ZrAg2Zn [Fm-3m, No. 225] | PBEsol | volume per atom 17 Å³ per atom
half-Heusler HfNiSn [F-43m, No. 216] | PBEsol | volume per atom 18 Å³ per atom [measured: volume 18.76 Å³/atom (diffraction)]
D03 LaMg3 | PET-OMAD-S (machine-learned potential) | volume per atom 26 Å³ per atom [measured: volume 26.16 Å³/atom (diffraction)]
NaNCO [R3m] | WC | volume per atom 14 Å³ per atom [measured: volume 13.93 Å³/atom (diffraction)]
Ga4Sb3As [P-43m, No. 215] | PBE | volume per atom 28 Å³ per atom
MgZnO2 [P-6m2, No. 187], (0001)-plane biaxial strain: -3% | PBEsol | volume per atom 11 Å³ per atom
CdHgTe2 [P-4m2] | PET-OMAD-S (machine-learned potential) | volume per atom 34 Å³ per atom
hcp Re [P63/mmc, No. 194], at a pressure of 2 GPa | PET-OMAD-S (machine-learned potential) | volume per atom 14 Å³ per atom [measured: Re (P63/mmc) at ambient pressure: volume 14.71 Å³/atom (diffraction)]
B1 HfN, +0.8% axial strain in the [110] direction | PBE | volume per atom 12 Å³ per atom [measured: unstrained HfN (Fm-3m): volume 11.53 Å³/atom (diffraction)]
wurtzite MgSe [P63mc, No. 186] | PBEsol | volume per atom 26 Å³ per atom
In2Cu [P-3m1, No. 164] | PBEsol | volume per atom 20 Å³ per atom
InN [F-43m] | LDA | volume per atom 15 Å³ per atom [measured: InN (P63mc): volume 15.39 Å³/atom (diffraction)]
Sc2InN3 [I4/mmm, No. 139] | PET-OMAD-S (machine-learned potential) | volume per atom 12 Å³ per atom
GaBAs2 [R3m], -1.5% uniaxial strain along [0001] | r²SCAN | volume per atom 18 Å³ per atom
NaInO2 [R-3m, No. 166] | PBEsol | volume per atom 12 Å³ per atom
PtCaO2 [R-3m, No. 166] | PBEsol | volume per atom 15 Å³ per atom
rock-salt NbC [Fm-3m, No. 225], (001)-plane biaxial strain: +1% | r²SCAN | volume per atom 11 Å³ per atom [measured: unstrained NbC (Fm-3m): volume 11.16 Å³/atom (diffraction)]
w-BN, at a pressure of 16 GPa | PBE+D3(BJ) | volume per atom 6 Å³ per atom [measured: BN (F-43m) at ambient pressure: volume 5.91 Å³/atom (diffraction)]
Ca2AsBr [R-3m, No. 166] | PBEsol | volume per atom 27 Å³ per atom
Ga3InN [Pm-3m, No. 221] | PBE | volume per atom 18 Å³ per atom
B1 CsF | revTPSS | volume per atom 28 Å³ per atom [measured: volume 27.11 Å³/atom (diffraction)]
Mo | LDA | volume per atom 15 Å³ per atom [measured: volume 15.59 Å³/atom (diffraction)]
ScInAl2N4 [R3m, No. 160] | RPBE | volume per atom 11 Å³ per atom
YB6 [Pm-3m, No. 221] | LDA | volume per atom 9 Å³ per atom